Computed values

A neutral Mg vacancy (site 3 of 3) in Mg5HfAu6 (P-1) (24-atom cell) was studied in DFT-HSE06, where its N(E) within ~0.4 eV of E_F equals 0.329 states/eV per atom.
Within DFT-PBEsol, Ba4Cu4P2SbAs (Imm2) is found to have a N(E) within ~0.4 eV of E_F of 0.261 states/eV per atom and an energy of mixing ΔE_mix (reference states: Ba2Cu2PAs and Ba2Cu2PSb, both in space group P-6m2) of 1.556 meV atom⁻¹.
Within WC, ordered Bi2Si0.5Ge0.5O5 (Cm) (remark: doubtful: it includes the strain energy of another functional's geometry) is found to have an energy of mixing ΔE_mix (reference states: Bi2SiO5 and Bi2GeO5, both in space group Cmc21) of 4.121 meV atom⁻¹.
A neutral Sn vacancy in CaSn2Sb (P4/mmm) (32-atom cell) was studied in DFT-PBEsol, where its N(E) within ~0.4 eV of E_F equals 0.493 states/eV per atom.
Within PET-MAD-S 1.6+D3(BJ) (machine-learned potential), Ga2Al4AsP5 (P1) is found to have a compression modulus of 81 GPa.
Ag on a lattice site in fcc Fe (1/27 substitution) was studied in DFT (LDA), where its N(E) within ~0.4 eV of E_F equals 1.623 states/eV per atom, its spin polarization near the Fermi level equals -27.27 %, its net spin magnetisation per cell equals 65.3 μ_B and its largest local spin magnetic moment μ_spin equals 2.492 μ_B.
Substitutional Sn on the Hg site in HgTe (F-43m) (1/16 substitution) was studied in DFT-r2SCAN, where its substitution energy E_sub equals 0.72 eV.
The (100) surface of AlPt2MgCa (I-4m2) (10.2 Å thick) was studied in DFT-r2SCAN, where its vacuum work function equals 3.70 eV.
Substitutional S on the B site (9-fold site) in Ti3B4 (C2/m) (1/20 substitution) was studied in DFT-r2SCAN, where its N(E) within ~0.4 eV of E_F equals 0.308 states/eV per atom.
Within r2SCAN+D3(BJ), a 2D sheet of As2Se3 (C2/m) (2 ML) is found to have an ionization potential of 5.24 eV.
A neutral Al-on-Y antisite defect in B2 AlY (supercell size: 32 atoms) was studied in DFT (LDA), where its N(E) within ~0.4 eV of E_F equals 0.482 states/eV per atom.
Within DFT-HSE06, the (100) surface of ZnNa2SiSe4 (I-4) (6.7 Å thick) is found to have an ionization potential of 6.21 eV.
A 2D sheet of InSbO3 (R-3) (2 ML) was studied in rev-vdW-DF2, where its m_h* (harmonic average over directions) equals 1.908 m₀.
Within DFT-HSE06, the (001) surface of Rh2W (I4_1/amd) (17.2 Å thick) is found to have a vacuum work function of 4.99 eV.
Within DFT (LDA), the (0001) surface of Pd3AuSb8 (R-3) (3.8 Å film) (remark: doubtful: it includes the strain energy of another functional's geometry) is found to have a specific surface energy of 0.65 J m-2.
A neutral Ag-site vacancy in ordered AgBr0.75I0.25 (I-42m) (supercell size: 32 atoms) was studied in DFT-HSE06, where its computed maximum gap around the Fermi energy equals 2.563 eV and its computed energy of the lowest unoccupied state relative to the highest occupied state equals 0.000 eV. In experiments on undoped AgBr0.75I0.25 (alloy, Fm-3m), the band gap is 2.45 eV (4.2 K, analysis of the indirect optical absorption edge).
Within r2SCAN+rVV10, the (101) surface of GaMnSi (I4/mmm) (8.7 Å thick) (remark: doubtful) is found to have a net magnetic moment μ of 0.35 Bohr magnetons per atom.
The (010) surface of ordered In0.8Ga0.2P0.2Sb0.8 (Cm) (4.5 Å thick) was studied in HISS, where its electron affinity (EA) equals 3.59 eV.
Mg4HfZr3Cu3AgIn4 (R3m) was studied in PET-OMAD-S (machine-learned potential), where its ΔE_f equals -0.12 eV per atom.
Within DFT-r2SCAN, the (101) surface of Ni2WTi3 (P4/mmm) (11.7 Å thick) is found to have an average distance from each atom to its closest neighbor of 2.553 Å, a vertical distance between the film's topmost and bottommost nuclei of 10.39 Å and a closest atom–atom distance of 2.466 Å.
A neutral O interstitial in KZrF5 (Immm) (28-atom cell) was studied in DFT-HSE06, where its computed maximum gap around the Fermi energy equals 6.494 eV and its computed energy of the lowest unoccupied state relative to the highest occupied state equals 6.494 eV.
The (100) surface of Zn2Ag2Ca (I4/mmm) (4.1 Å thick) was studied in DFT-PBEsol, where its vacuum work function equals 3.74 eV.
Within OFR2, substitutional Bi on the Si site in CaSiN2 (I-42d) (1/16 substitution) (remark: doubtful: it includes the strain energy of another functional's geometry) is found to have a substitution energy E_sub of 6.77 eV.
The (100) surface of CoFeBaP2 (I-4m2) (3.7 Å thick) was studied in PBEsol+DMFT, where its max. long-lived d moment (PM state) equals 1.702 μ_B and its maximum equal-time d-shell moment equals 2.194 μ_B.
Within DFT-PBEsol, Sr2Pd3ZnSi4 (P-4m2) is found to have a compression modulus of 102 GPa.
A 2D sheet of VTeI (P2_1/m) (1L) was studied in r2SCAN+D3(BJ), where its electron affinity (EA) equals 4.55 eV.
The (101) surface of Nb2Si (I4/mcm) (7.8 Å thick) was studied in DFT-r2SCAN, where its vacuum work function equals 3.88 eV.
The (10-10) surface of CdPb2Te3 (P-3m1) (11.6 Å thick) was studied in DFT-r2SCAN, where its electron affinity (EA) equals 4.13 eV.
Substitutional Fe on the W site (next to 7 Ta and 7 W) in W5Ta7 (Cmmm) (1/10 substitution) was studied in DFT-PBEsol, where its N(E) within ~0.4 eV of E_F equals 0.754 states/eV per atom.
Within r2SCAN+SOC, a neutral Te-on-Zn antisite defect (next to 1 Se and 3 Te) in ordered ZnSe0.5Te0.5 (R3m) (vs. pure elements, 28 atoms/cell) (remark: doubtful: it includes the strain energy of another functional's geometry) is found to have an E_form of 3.29 eV.
Within DFT-HSE06, substitutional Ta on the Zr site (next to 3 C) in AlZr3CN (P-3m1) (1/18 substitution) is found to have a substitution energy E_sub of 0.00 eV.
A 2D sheet of BiSbSe2Te (P2_1/m) (2 ML) was studied in HSE06+D3, where its ionization potential equals 5.79 eV.